{"formula": "rock-salt RbCl", "sg": "Fm3̄m", "xc": "r2SCAN+rVV10", "formation energy [eV per atom]": -2.3, "measured": "formation enthalpy -436 kJ/mol (298 K, thermochemical tables)"}
{"formula": "Na2Hf2ZrS6", "sg": "C2/m", "xc": "r2SCAN meta-GGA", "absorption of a small sphere in water (400 to 700 nm) [μm²/μm³]": 4.2, "absorption of a small sphere in water (700 to 1350 nm) [μm²/μm³]": 20}
{"formula": "AuSr₂Ge₂Si", "sg": "Fmmm", "xc": "r2SCAN meta-GGA", "elastic constant (C44) [GPa]": 31.9, "elastic constant (C55) [GPa]": 62.1, "elastic constant (C66) [GPa]": 34.2}
{"formula": "Pd₄CaSi₃", "sg": "P4/mmm", "xc": "r2SCAN meta-GGA", "electrons per atom (filled shells, Pd 4d)": 9.3, "band centre from the Fermi level (filled shells, Pd 4d) [eV]": -3.96, "electrons per atom (filled shells, Si 3p)": 3.0, "band centre from the Fermi level (filled shells, Si 3p) [eV]": -3.86}
{"formula": "Ti₂Y₂Ge₂N", "sg": "I4/mmm", "xc": "r2SCAN meta-GGA", "bulk modulus [GPa]": 106}
{"formula": "Ir₂AlBa₅O₁₁", "sg": "Pnma", "xc": "r2SCAN meta-GGA", "gap slope with pressure [meV/GPa]": -0.5, "calculated gap slope with log volume [eV]": 0.04, "calculated least direct gap slope with log volume [eV]": -0.04, "log moment slope with log volume": 0.99, "hydrostatic bulk modulus [GPa]": 89.0}
{"formula": "Rb2TiP2", "sg": "Ibam", "xc": "r2SCAN+rVV10", "quadrupole coupling size (Ti) [MHz]": 30.9, "highest NQR line (Ti) [MHz]": 6.63, "field gradient Vzz (P) [×10²¹ V/m²]": 3.98, "field gradient's asymmetry (P)": 0.26}
{"formula": "Ba2Ag3AuGa4", "sg": "P-4m2", "xc": "r2SCAN meta-GGA", "interband ε2 (3 eV)": 4.8, "interband ε2 (5 eV)": 5.5}
{"formula": "NpTlF₅", "sg": "Immm", "xc": "r2SCAN+U", "largest spin moment within a sphere [μB]": 2.53}
{"formula": "NpK₂Cl₇", "sg": "C2/c", "xc": "r2SCAN+U", "band centre from the valence band top (filled shells, Cl 3p) [eV]": -1.57}
{"formula": "PdTlIO₆", "sg": "P312", "xc": "r2SCAN meta-GGA", "distance to the next valence band [eV]": 0.54}
{"formula": "SrAg2In2", "sg": "C2/m", "xc": "r2SCAN meta-GGA", "plasma frequency [eV]": 4.86, "rms Fermi velocity [×10⁵ m/s]": 7.99, "resistivity times mean free path [×10⁻¹⁶ Ω m²]": 18.1, "lowest plasma frequency [eV]": 4.60, "highest plasma frequency [eV]": 5.27, "resistivity times mean free path along best axis [×10⁻¹⁶ Ω m²]": 16.6}